Within r²SCAN, WN (space group No. 8) is found to have an electron-phonon resistivity at 300 K of 26.0 μΩ·cm.
FeSi-type RhSn was studied in PBEsol+SOC, where its electron-phonon resistivity at 300 K equals 50.0 μΩ·cm.
Within PBEsol+SOC, Mg4Ir2GeSi (space group No. 187) is found to have an electron-phonon resistivity at 300 K of 13.0 μΩ·cm.
ScZr3N4 (space group No. 221) was studied in r²SCAN, where its electron-phonon resistivity at 300 K equals 13.0 μΩ·cm.
Within r²SCAN, Ru2Al3 (space group No. 139) is found to have an electron-phonon resistivity at 300 K of 8.4 μΩ·cm.
Sc3PtAl3Ge2 (space group P-62m) was studied in PBEsol+SOC, where its electron-phonon resistivity at 300 K equals 53.0 μΩ·cm.
LaPtSi2 (space group Cmcm) was studied in PBEsol+SOC, where its electron-phonon resistivity at 300 K equals 23.0 μΩ·cm.
Sc3Zr3IrTe2 (space group No. 189) was studied in PBEsol+SOC, where its electron-phonon resistivity at 300 K equals 91.0 μΩ·cm.
Within PBEsol+SOC, ScNi4Sn (space group No. 216) is found to have an electron-phonon resistivity at 300 K of 60.0 μΩ·cm.
Within PBEsol+SOC, Y3SiTe2 (space group No. 71) is found to have an electron-phonon resistivity at 300 K of 24.0 μΩ·cm.
Within r²SCAN, LaRuSi2 (space group No. 11) is found to have an electron-phonon resistivity at 300 K of 43.0 μΩ·cm.
Within GGA-PBEsol, MnCoIrGe (space group No. 216) is found to have an electron-phonon resistivity at 300 K of 18.0 μΩ·cm.
Within r²SCAN, TaRu3 (space group No. 187) is found to have an electron-phonon resistivity at 300 K of 23.0 μΩ·cm.
Hf4GaGe (space group I422) was studied in r²SCAN, where its electron-phonon resistivity at 300 K equals 31.0 μΩ·cm.
FePt4 (space group I4/m) was studied in GGA-PBEsol, where its electron-phonon resistivity at 300 K equals 34.0 μΩ·cm. Measurements on FePt4 (alloy, Fm-3m) find a resistivity of 107 μΩ cm (295 K, dc four-probe).
Within r²SCAN, La2Y2Rh3 (space group I213) is found to have an electron-phonon resistivity at 300 K of 130.0 μΩ·cm.
Within r²SCAN, Zr3S (space group No. 63) is found to have an electron-phonon resistivity at 300 K of 67.0 μΩ·cm.
CrB-type YSi (space group No. 63) was studied in r²SCAN, where its electron-phonon resistivity at 300 K equals 24.0 μΩ·cm. In the lab, it shows a resistivity of 51 μΩ cm (293 K).
Y2BiSb (space group No. 166) was studied in r²SCAN, where its electron-phonon resistivity at 300 K equals 26.0 μΩ·cm.
C15 ScFe2 was studied in GGA-PBEsol, where its electron-phonon resistivity at 300 K equals 21.0 μΩ·cm.
Within GGA-PBEsol, LaCoPO (space group No. 129) is found to have an electron-phonon resistivity at 300 K of 28.0 μΩ·cm. As measured, it has a resistivity of 250 μΩ cm (polycrystal, 60% dense, 300 K, four-probe).
Within PBEsol+SOC, beta-LiSn is found to have an electron-phonon resistivity at 300 K of 23.0 μΩ·cm. Measurements on LiSn (P2/m) find a resistivity of 30.1 μΩ cm (323 K, electrical conductivity).
Within r²SCAN, Y5Ge3 (space group P63/mcm) is found to have an electron-phonon resistivity at 300 K of 130.0 μΩ·cm. In experiments on it, the resistivity is 130 μΩ cm (298 K).
Within GGA-PBEsol, MnIr3 (space group No. 221) is found to have an electron-phonon resistivity at 300 K of 19.0 μΩ·cm.
TbCu4Al8 (space group No. 139) was studied in r²SCAN, where its electron-phonon resistivity at 300 K equals 13.0 μΩ·cm.
Within r²SCAN, TiAs2 (space group Pnnm) is found to have an electron-phonon resistivity at 300 K of 85.0 μΩ·cm.
Within r²SCAN, La4Rh7Bi6 (space group No. 229) is found to have an electron-phonon resistivity at 300 K of 110.0 μΩ·cm.
Nd4MgIr (space group No. 216) was studied in r²SCAN, where its electron-phonon resistivity at 300 K equals 190.0 μΩ·cm.
YCu2 (space group No. 74) was studied in r²SCAN, where its electron-phonon resistivity at 300 K equals 31.0 μΩ·cm.
Within r²SCAN, Hf3Rh2In3 (space group No. 189) is found to have an electron-phonon resistivity at 300 K of 28.0 μΩ·cm.
Hf2N (space group No. 164) was studied in PBEsol+SOC, where its electron-phonon resistivity at 300 K equals 43.0 μΩ·cm.
V2WMo2 (space group R-3m) was studied in r²SCAN, where its electron-phonon resistivity at 300 K equals 7.3 μΩ·cm.